Calculations on TlCsCl2 [R3m] with DFT-HSE06 yield a calculated widest gap near the Fermi level of 4.451 eV and a calculated gap between filled and empty levels of 4.451 eV.
Calculations on Ge incorporated on the N sublattice (3-fold site) in Si2CN4 [Pc] (1 in 16) with DFT-HSE06 yield a calculated widest gap near the Fermi level of 2.290 eV, a calculated gap between filled and empty levels of 1.946 eV, a net spin moment of the cell of 1 μB and a largest spin moment on one atom of 0.376 μB.
Calculations on Mo incorporated on the Zn sublattice (site 1 of 3) in 6H-ZnS [P6_3mc] (1 in 18) with DFT-HSE06 yield a calculated widest gap near the Fermi level of 1.674 eV and a calculated gap between filled and empty levels of 1.376 eV. Experiment gives undoped ZnS (6H, P63mc) a band gap of 3.84 eV.
With DFT-HSE06, we obtain for As substituting for P (site 1 of 3) in In3Ga2P5 [C2] (1 in 15) a calculated widest gap near the Fermi level of 1.730 eV and a calculated gap between filled and empty levels of 1.730 eV.
With DFT-r2SCAN, we obtain for the neutral Se vacancy in ZrAg3NaSe4 [P-43m] (36-atom cell) a calculated widest gap near the Fermi level of 1.901 eV and a calculated gap between filled and empty levels of 1.901 eV.
Calculations on F incorporated on the O sublattice (site 1 of 24) in K4H4Se2Mo5O23 [C2] (1 in 46) with DFT-PBEsol yield a calculated widest gap near the Fermi level of 2.182 eV and a calculated gap between filled and empty levels of 0.693 eV.
With HISS, we obtain for Na incorporated on the Sc sublattice in monoclinic wolframite NbScO4 (1 in 4) (remark: doubtful) a calculated widest gap near the Fermi level of 3.333 eV. As measured, undoped NbScO4 (monoclinic wolframite-type, P2/c) has a band gap of 4.8 eV (powder, UV-vis diffuse reflectance).
With PBE0, we obtain for Al incorporated on the Ga sublattice in Ga2In2P3As [Fmm2] (1 in 8) a calculated widest gap near the Fermi level of 2.155 eV and a calculated gap between filled and empty levels of 2.155 eV.
Calculations on Pb substituting for Si (site 2 of 4) in 8H-SiC [P63mc] (3.12% Pb) with DFT-HSE06 yield a calculated widest gap near the Fermi level of 2.353 eV and a calculated gap between filled and empty levels of 2.353 eV. As measured, undoped SiC (8H, P63mc) has a band gap of 2.86 eV (indirect, exciton gap).
With DFT-r2SCAN, we obtain for neutral Sn on the Cd site in SnCdGe2O7 [Imma] (44-atom cell) a calculated widest gap near the Fermi level of 0.935 eV and a calculated gap between filled and empty levels of 0.331 eV.
With DFT-HSE06, we obtain for neutral P on the As site in Al2Ga2P3As [Cmm2] (32-atom cell) a calculated widest gap near the Fermi level of 2.063 eV and a calculated gap between filled and empty levels of 2.063 eV.
Calculations on FeSr4SbO8 [Cmmm] with GW (G0W0 from r2SCAN) (remark: not the ground state) yield a calculated widest gap near the Fermi level of 3.457 eV and a calculated gap between filled and empty levels of 3.457 eV.
With HSE12, we obtain for Al substituting for Ga (site 1 of 4) in Ga4P3As [Pm] (1 in 16) a calculated widest gap near the Fermi level of 1.400 eV and a calculated gap between filled and empty levels of 1.400 eV. In the lab, GaP0.75As0.25 (alloy, F-43m) shows a band gap of 2.12 eV (300 K, indirect, single-crystal epitaxial film, optical measurement).
With DFT (LDA), we obtain for Cl incorporated on the Se sublattice (site 1 of 2) in a sheet of Pt3S2Se4 (1 in 12) a calculated widest gap near the Fermi level of 0.819 eV and a calculated gap between filled and empty levels of 0.000 eV.
Calculations on TiGeSe6 [P-1] with HSE06+D3(BJ) yield a calculated widest gap near the Fermi level of 0.844 eV and a calculated gap between filled and empty levels of 0.844 eV.
Calculations on Rh incorporated on the Mg sublattice in zinc-blende MgSe (3.7% Rh) with DFT-HSE06 yield a calculated widest gap near the Fermi level of 2.166 eV, a calculated gap between filled and empty levels of 2.166 eV, a net spin moment of the cell of 3 μB and a largest spin moment on one atom of 1.946 μB. Experimentally, undoped MgSe (zinc blende, F-43m) has a band gap of 4.05 eV (300 K).